Simulation summary

At the MS-PBEl level, copper zinc tin sulfide (Cu2ZnSnS4) (I-42m) shows a computed largest eigenvalue gap in the neighborhood of the Fermi level of 0.305 eV and a computed energy gap between occupied and unoccupied states of 0.305 eV.
In the lab, Li0.5Ag0.5GaSe2 (alloy, I-42d) shows a band gap of 2.2 eV. According to r2SCAN50, AgGa2LiSe4 (I-4) has a computed largest eigenvalue gap in the neighborhood of the Fermi level of 4.778 eV and a computed energy gap between occupied and unoccupied states of 4.778 eV.
At the GGA-PBEsol level, Pb8STe7 (P-1) shows a computed largest eigenvalue gap in the neighborhood of the Fermi level of 0.519 eV and a computed energy gap between occupied and unoccupied states of 0.519 eV.
At the r2SCAN+D3(BJ) level, a neutral V_Zr center (site 1 of 3) in HfS7SeZr3 (P3m1) (36 atoms/cell) shows a computed largest eigenvalue gap in the neighborhood of the Fermi level of 0.809 eV and a computed energy gap between occupied and unoccupied states of 0.809 eV.
When MgSiO3 (enstatite, Pbca) is measured, the band gap is 8.8 eV (300 K, normal-incidence specular reflectance). According to r²SCAN, magnesium metasilicate post-perovskite has a computed largest eigenvalue gap in the neighborhood of the Fermi level of 6.022 eV and a computed energy gap between occupied and unoccupied states of 6.022 eV.
At the HSE level, a neutral Cd-on-Te antisite (site 4 of 4) in CdZn4SeTe4 (Cm) (30-atom cell) shows a computed largest eigenvalue gap in the neighborhood of the Fermi level of 0.893 eV and a computed energy gap between occupied and unoccupied states of 0.000 eV.
Experiment gives undoped ZnTiO3 (R-3) a band gap of 3.1 eV. According to HSE, a Pd_Ti center in ilmenite-type zinc metatitanate (substitution level 1/8) has a computed largest eigenvalue gap in the neighborhood of the Fermi level of 3.696 eV and a computed energy gap between occupied and unoccupied states of 3.696 eV.
At the TASK level, a P_O center (site 2 of 3) in sulfuric anhydride (SO3) (P2_1/c) (substitution level 1/24) shows a computed largest eigenvalue gap in the neighborhood of the Fermi level of 2.038 eV and a computed energy gap between occupied and unoccupied states of 2.038 eV.
According to HSE, a Co_Ta center in trirutile O6Ta2V (substitution level 1/8) (remark: not the ground state) has a computed largest eigenvalue gap in the neighborhood of the Fermi level of 1.512 eV, a computed energy gap between occupied and unoccupied states of 0.000 eV, a total spin magnetic moment of the cell of 12 μB and a largest local spin magnetic moment μ_spin of 2.692 μB.
According to PBE0, a neutral V_O center in IK5O2Pd (P4/mmm) (36 atoms/cell) (remark: doubtful) has a computed largest eigenvalue gap in the neighborhood of the Fermi level of 1.224 eV and a computed energy gap between occupied and unoccupied states of 1.224 eV.
According to HSE, a neutral Cu vacancy in stannite Cu2HgGeTe4 (I-42m) (32-atom cell) has a computed largest eigenvalue gap in the neighborhood of the Fermi level of 0.517 eV and a computed energy gap between occupied and unoccupied states of 0.000 eV.
At the HSE level, a neutral Mo_W center in a sheet of MoSeTe3W (36 atoms/cell) shows a computed largest eigenvalue gap in the neighborhood of the Fermi level of 1.564 eV and a computed energy gap between occupied and unoccupied states of 1.564 eV.